DFT results

We ran PBEsol on a (0001) slab of Mg₃Bi₂ (trimagnesium dibismuthide) (~14 Å thick, outermost Bi replaced by Sb) and found that its theoretical band gap is 0.40 eV.

We ran r2SCAN on the (101) surface of LaOBr (lanthanum oxide bromide) (P4/nmm, no. 129) (film thickness 14.3 Å) and found that its theoretical smallest direct gap is 3.787 eV. Measurements on bulk LaOBr (P4/nmm) find a band gap of 5.35 eV (powder, diffuse reflectance).

We ran LDA on a neutral nitrogen-on-phosphorus antisite defect (next to 4 Al) in In₂Al₂NP₃ (P3m1, no. 156) (32-atom cell, chemical potentials of the pure elements) (remark: doubtful: it includes the strain energy of another functional's geometry) and found that its defect formation energy is -0.11 eV.

We ran HSE06 on the (10-10) surface of Y3Cu2In3 (P-62m) (6.5 Å film) (remark: doubtful) and found that its density of states within about 0.2 eV of the Fermi level is 0.869 states/eV per atom.

We ran PBEsol on silver at the calcium position in Ca₂Cu₃O₅ (Cmmm, no. 65) (1 out of 8) and found that its density of states within about 0.4 eV of the Fermi level is 0.298 states/eV per atom.

When gold at the platinum position (site 1 of 4) in Pt₉ZnIn₂ (P4/mmm, no. 123) (1 out of 18) is calculated with PBEsol, the lattice constant a is 3.976 Å, the lattice constant c is 11.80 Å, the mean distance from the doped site to its 12 nearest neighbours is 2.770 Å and the change in volume per atom is 0.539 %.

We ran rev-vdW-DF2 on Ga₄SbAs₃ (Cm, no. 8) (remark: doubtful: it includes the strain energy of another functional's geometry) and found that its energy of mixing from GaAs and GaSb in the P63mc structure is 24.69 meV/atom.

When Pt8Cu3AgGa4 (Immm) is calculated with r2SCAN, the energy of formation is -0.48 eV per atom.

We ran SevenNet-0 (machine-learned potential) on a neutral Se vacancy in UOSe (P4/nmm) (24-atom cell, from the pure elements) and found that its defect formation energy is 2.31 eV.

We ran HSE06 on aluminum at the indium position (12-fold site) in Sc₃Rh₂In₄ (P6̄, no. 174) (1 out of 12) and found that its substitution energy is -0.38 eV.

When nitrogen at the oxygen position (site 2 of 8) in Ta₂NbSbO₁₀ (Cm, no. 8) (10% N doping) is calculated with r2SCAN, the net spin moment of the cell is 1 μB.

When a (010) slab of Nb₂C (niobium subcarbide) (~8 Å thick, outermost Nb replaced by Ti) is calculated with PBEsol, the mean distance to the nearest neighbour is 2.088 Å, the height between the outermost atoms is 6.015 Å and the distance from a replaced site to the nearest atom of the rest of the film is 2.029 Å.

We ran LDA on the (110) surface of V₂FeGa (Ama2, no. 40) (film thickness 9.3 Å) and found that its work function is 4.61 eV.

When silicon at the gallium position in Nb₁₀Ga₆C (P3̄1m, no. 162) (1 out of 12) is calculated with r2SCAN, the lattice constant a is 7.734 Å, the lattice constant c is 5.257 Å, the mean distance from the doped site to its 12 nearest neighbours is 2.842 Å and the change in volume per atom is -0.393 %.

We ran HSE12 on a neutral phosphorus-site vacancy in Nb₄GaC₂P (P6̄m2, no. 187) (32 atoms per supercell) and found that its density of states within about 0.4 eV of the Fermi level is 0.302 states/eV per atom.

We ran MVS on a neutral titanium-site vacancy (8-fold site) in Ti₃MnRh₂ (P4/mmm, no. 123) (24 atoms per supercell) and found that its density of states within about 0.4 eV of the Fermi level is 0.513 states/eV per atom.

When Ge₇S₂SeTe₄ (Cm, no. 8) is calculated with AM05, the theoretical gap between filled and empty levels is 0.185 eV.

We ran r2SCAN on silicon at the silver position in Ti₂Ag (I4/mmm, no. 139) (1 out of 9) and found that its lattice constant a is 2.953 Å, its lattice constant c is 11.66 Å, its mean distance from the doped site to its 12 nearest neighbours is 2.889 Å and its change in volume per atom is -0.779 %.

We ran PBEsol on iridium at the cobalt position in ZrCoNiSn (F4̄3m, no. 216) (1 out of 8) and found that its density of states within about 0.4 eV of the Fermi level is 0.889 states/eV per atom.

When a (100) slab of BaMnCoP₂ (~8 Å thick) is calculated with PBEsol, the net moment is 0.41 μB per atom.

We ran SevenNet-0 (machine-learned potential) on LuAlF₆ (Fm3̄m, no. 225) and found that its volume is 15.4 Å³ per atom.

When a neutral silicon-site vacancy (site 3 of 8) in Sn₃Si₈C₃ (Cm, no. 8) (42 atoms per supercell) is calculated with PBEsol, the density of states within about 0.4 eV of the Fermi level is 0.230 states/eV per atom.

When oxygen at the nitrogen position (site 4 of 6) in ScGa₂Al₃N₆ (P3m1, no. 156) (1 out of 18) is calculated with r2SCAN, the substitution energy is -0.58 eV.

We ran SevenNet-l3i5 (machine-learned potential) on SrCuO₆I (P312, no. 149) (remark: without LO-TO splitting) and found that its top optical phonon is 637 cm⁻¹.